Crystal & Space group & Case & Functional & Remark & Result & measured \\
\hline
ZnIn2SiO6 & P-6m2 & - & PBEsol+D3(BJ) & - & formation energy per atom -1.80 eV per atom & - \\
CoNi3Si8 & Pmmm & -2% biaxial strain in the (001) plane & PET-MAD-S 1.6 (machine-learned potential) & - & E(ε) − E(0) 10.85 meV/atom; average in-plane stress (tensile positive) -7.053 GPa & - \\
Ni2B & I4/mcm & - & GGA-PBE & - & density of states N(E) averaged over approximately E_F ± 0.2 eV 0.636 states/eV per atom & - \\
CdPbSSe & P3m1 & - & GLLB-SC & - & electron effective mass 0.31 m0 & - \\
Ge3S2Se & P2/m & - & r²SCAN & doubtful: it includes the strain energy of another functional's geometry & formation energy per atom -0.13 eV per atom & - \\
Sn2SSe3 & - & atomically thin sheet & RPBE & doubtful & electron effective mass 0.36 m0 & - \\
Ca6MnN5 & P6_3/mcm & ferromagnetic (0001) sheets with alternating magnetization & GGA-PBEsol & - & mean atomic volume 16.7 Å³ per atom & - \\
K2TaNbO6 & P4mm & (001)-plane biaxial strain: +1.6%, cell clamped out of plane & GGA-PBE & doubtful & electron effective mass 0.43 m0 & - \\
TaNbN2 & Pm & uniaxial [100] strain of -2% & GGA-PBEsol & - & density of states N(E) averaged over approximately E_F ± 0.4 eV 0.139 states/eV per atom; E(ε) − E(0) 6.297 meV/atom; uniaxial stress (tension positive) -8.780 GPa & - \\
β-MnO2 & P4_2/mnm & +2% axial strain along [001] at fixed cross-section & revPBE & - & density of states N(E) averaged over approximately E_F ± 0.2 eV 0.161 states/eV per atom; maximum atom-resolved spin moment 2.468 μB & unstrained MnO2 (P42/mnm): ordered moment = 2.34 μB (for Mn) \\
HfSnO4 & Cmmm & -1.5% uniaxial strain along [010] & PET-MAD-S 1.6 (machine-learned potential) & - & E(ε) − E(0) 3.663 meV/atom; uniaxial stress (tension positive) -6.430 GPa & - \\
bixbyite-type Al2O3 & - & - & GGA-PBE & - & formation energy per atom -2.95 eV per atom & Al2O3 (phase not stated): formation enthalpy = -1669.8 kJ/mol, or -3.4613 eV/atom (298 K) \\
ScAl5N6 & R3 & (11-20) biaxial strain, ε = +2% & LDA & - & mean atomic volume 11.0 Å³ per atom & - \\
B4AlNP4 & R3m & - & PET-OMat-S (machine-learned potential) & - & C44 113.8 GPa; Poisson's ratio from the Hill-averaged bulk and shear moduli 0.161; polycrystalline longitudinal elastic wave velocity v_l 10.66 km/s; v_t (polycrystal) 6.775 km/s; Debye temperature from elastic constants 976.6 K & - \\
Nb4MoCN4 & R3m & - & PET-OMat-S (machine-learned potential) & - & compression modulus 235 GPa & - \\
TiNbN2 & I4_1/amd & - & WC & - & density of states N(E) averaged over approximately E_F ± 0.2 eV 0.456 states/eV per atom & - \\